Simulation summary

ordered K$_{0.5}$Na$_{0.5}$AlTe$_{2}$ in #97 by rev-vdW-DF2 -> ΔH$_{f}$ -0.74 eV atom⁻¹
LaScGa$_{2}$O$_{6}$ in #123 by RPBE -> electron band mass 0.97 m0
r-boron nitride in #160 by r²SCAN+rVV10 -> polycrystalline shear modulus in the Voigt-Reuss-Hill approximation 102.0 GPa, Young's modulus E in the Hill approximation 248.2 GPa, C$_{11}$ 933.8 GPa, C$_{12}$ 203.1 GPa, C$_{13}$ -0.77 GPa [observed: BN (cubic, F-43m): shear modulus = 409 GPa; BN (hexagonal, P63/mmc): Young's modulus = 85.495 GPa (ceramic, 298 K, hot-pressed, parallel to pressing)]
IrAu in #221 by PBEsol -> ρ$_{calc}$ 20.62 g/cm³, average nearest-neighbor distance 2.730 Å, lattice parameter along the a axis 3.153 Å, ⟨d$_{NN}$⟩ (Au site, 8-fold coordination) 2.730 Å
ordered W$_{0.5}$Mo$_{0.5}$O$_{3}$ in #4, (001) in-plane biaxial strain of -1% by PBEsol -> electron band mass 0.42 m0
B2 HfRu in #221 by PW91 -> incompressibility 199 GPa
ordered Zr$_{0.5}$Ti$_{0.5}$O$_{2}$ in #65, (100) in-plane biaxial strain of -0.8% by PBE -> ΔE vs. the undeformed cell 2.602 meV per atom, mean in-plane stress (negative in compression) -4.086 GPa
AlNbO4 in P-4m2 by PBEsol -> volume per atom 9.7 Å3/atom
Au2P3 in C2/m by PBE -> volume per atom 19.5 Å3/atom [observed: volume = 18.77 Å³/atom (diffraction)]
TiVCN in #123, +3% [001] uniaxial strain, lateral dimensions fixed by PBEsol -> average nearest-neighbor distance 2.098 Å, minimum first-shell distance around N 2.098 Å, longest N–X distance (X = first-shell neighbor) 2.130 Å
Ti$_{3}$Ir$_{3}$GeSi$_{2}$ in #189 by AM05 -> average DOS within approximately ±0.2 eV of the Fermi level 0.679 states/eV per atom
AuO$_{2}$ (gold dioxide) in #69, (001) in-plane biaxial strain of +3% by LAK -> average DOS within approximately ±0.2 eV of the Fermi level 0.842 states/eV per atom, mean magnitude of the group velocity on the Fermi surface 2.479 10⁵ m/s
Ba$_{4}$SbNbS$_{8}$ in #12, uniaxial [010] strain of +2.4% by SevenNet-l3i5 (machine-learned potential) -> volume per atom 29.0 Å3/atom
Pb$_{7}$Bi$_{4}$Se$_{13}$ in #12 by PBEsol -> computed band gap 0.40 eV [observed: optical gap = 0.23 eV (at an unstated temperature, by diffuse reflectance)]
Na$_{2}$O (sodium monoxide) in #62, uniaxial [100] strain of +2% by LDA -> computed band gap 1.66 eV
ordered Sn$_{0.5}$Ge$_{0.5}$Se, free-standing 2D crystal, +3.2% in-plane uniaxial strain perpendicular to the shortest lattice vector, other dimensions fixed by CHGNet 0.3.0 (machine-learned potential) -> lowest zone-centre optic mode frequency (negative when imaginary) 27.65 cm^-1